Calculated properties

R-MnO2, (001) surface, slab thickness = 6.9 Å by GGA-PBEsol (remark: not the ground state) => net spin moment 1.00 μB per atom
GaS, arsenic incorporated on the sulfur sublattice (AsS) in a sheet, 1-in-18 replacement by GGA-PBE (remark: doubtful) => net spin magnetic moment per cell 1 Bohr magnetons
Hf2ZrSr3O9 [Cmmm] by r2SCAN meta-GGA => formation energy per atom -3.68 eV per atom
Zn4CdMgO6 [P3m1], neutral magnesium-on-zinc antisite defect (MgZn) (site 4 of 4), 36 atoms per supercell, pure elements as reference by r2SCAN+D4 (remark: doubtful: it includes the strain energy of another functional's geometry) => energy of formation -2.59 eV
BiSnSbTe4, nanosheet by GGA-PBE => cell length a 4.400 Å, thickness between the outermost atoms 11.21 Å
Si3Ge2Sn [P3m1] by RPBE => calculated bandgap energy 0.00 eV
1T-NbS2 [P-3m1], nitrogen incorporated on the sulfur sublattice (NS), biaxial ε∥ = +1% on (0001), doping level 1/18 by DFT-LDA => DOS near EF (about ±0.4 eV) 0.502 states/eV per atom
AlP, film with its surfaces parallel to the (110) planes, thickness ≈ 12 Å by GGA-PBEsol => cell length a 3.869 Å, unit-cell parameter b 5.472 Å, mean NN distance 2.343 Å, thickness between the outermost atoms 10.05 Å
ordered Ge0.2Si0.8 [Cm], neutral silicon vacancy (VSi) (site 7 of 8), simulation box of 30 atoms by r2SCANh (remark: doubtful) => net spin magnetic moment per cell 0.250 Bohr magnetons, max. atomic spin moment ms 0.140 Bohr magnetons
WMoN [I-4m2], (100) surface, 6.3 Å film by GGA-PBEsol => vacuum work function 4.10 eV
ordered Mg0.5Zn0.5Te [P-4m2] by PBE+D3 => hole effective mass mh* harmonically averaged over directions 0.297 mₑ, mixing enthalpy with respect to F-43m ZnTe and F-43m MgTe 14.55 meV atom⁻¹
Al5Ni2IrRu2 [P4mm], (110) surface, slab thickness = 8.4 Å by DFT-LDA => vacuum work function 5.04 eV
PbCdSc4 [P-6m2], (11-20) surface, slab thickness = 7.5 Å by GGA-PBEsol => vacuum work function 3.78 eV
YInO3 [Pm] by revPBE (remark: doubtful: it includes the strain energy of another functional's geometry) => mixing enthalpy with respect to P21/m Y2O3 and P21/m In2O3 17.09 meV atom⁻¹
Zn2HgSeTe2 [Cm], neutral mercury-on-selenium antisite defect (HgSe), +4.5% biaxial strain in the (10-10) plane of the ordered structure, 24-atom supercell by HSE06 hybrid DFT => calculated E_gap (HOMO-LUMO) 0.335 eV
ordered CdSe0.5Te0.5 [P3m1], (11-20) surface, slab thickness = 4.5 Å by r2SCAN meta-GGA => CBM depth below vacuum 3.39 eV
rock-salt SnTe [Fm-3m], (110) surface, 11.3 Å film by r2SCAN meta-GGA => surface energy γ 0.35 J/m²
NbAlO4 [I-4m2], neutral oxygen self-interstitial (O(i)), simulation box of 30 atoms by AM05 => calculated max. energy gap near EF 1.511 eV, calculated E_gap (HOMO-LUMO) 1.511 eV
Al3CuPt [P3m1], neutral copper-on-aluminum antisite defect (CuAl) (next to 3 Cu and 3 Pt), simulation box of 30 atoms by GGA-PBE => average outward displacement of the defect's nearest neighbors 0.030 Å, maximum host-atom displacement 0.082 Å
Mo5Ta [P4/mmm] by GGA-PBEsol => atomic volume 15.7 Å³/atom
Zn2SrSb2 [P-3m1] by GGA-PBEsol => cell length a 4.482 Å, c-axis length 7.606 Å, crystallographic density Dx 5.796 g/cm3, mean NN distance 2.810 Å, shortest interatomic contact 2.687 Å [lab value: a = 4.503, c = 7.721 Å (polycrystal)]
natrotantite (Ta4Na2O11), lithium incorporated on the sodium sublattice (LiNa), 1-in-4 replacement by r2SCAN meta-GGA => substitution energy 0.10 eV
CdZn5O6 [Pmm2], In substituting for Zn (site 1 of 3), 1 in 10 by GGA-PBE => substitution energy 0.37 eV
ordered ZnTe0.75Se0.25 [P-43m] by DFT-LDA => hole effective mass mh* harmonically averaged over directions 0.171 mₑ
HfO2 [P21212], (010) surface, 5.1 Å film by GLLB-SC => calculated min. direct gap 6.705 eV [lab value: bulk HfO2 (monoclinic, P21/c): smallest direct gap 5.61 eV (powder, 300 K, diffuse reflectance)]
Au5Sn [R32], In substituting for Sn, 1 in 4 by GGA-PBE (remark: doubtful) => DOS near EF (about ±0.4 eV) 0.304 states/eV per atom
GeSi2C2Sn [I-4m2], bismuth incorporated on the germanium sublattice (BiGe), 1-in-5 replacement by PBE+D3 => DOS near EF (about ±0.4 eV) 0.143 states/eV per atom
ZnSiP2 [R3m], (11-20) surface, 7.6 Å film by GGA-PBEsol => E_vac − E_VBM 5.33 eV
CsCl-type RuAl by GGA-PBE => cell length a 3.004 Å, crystallographic density Dx 7.844 g/cm3, mean NN distance 2.602 Å, average bond length from Ru to its 8 closest atoms 2.602 Å [lab value: a = 2.992 Å (diffraction), density 7.87 g/cm³ (CsCl type (B2), theoretical density)]
SnInPd [P3m1], (11-20) surface, slab thickness = 6.8 Å by GGA-PBE => calculated bandgap energy 0.00 eV
ordered MoSe1.75S0.25, neutral molybdenum vacancy (VMo) (next to 6 Se) in a sheet, simulation box of 36 atoms by r2SCAN meta-GGA => max. atomic spin moment ms 0.266 Bohr magnetons
rocksalt HfN, (001) surface, slab thickness = 9.0 Å by GGA-PBEsol => mean NN distance 2.172 Å, film thickness (nucleus to nucleus) 6.819 Å, shortest interatomic contact 2.096 Å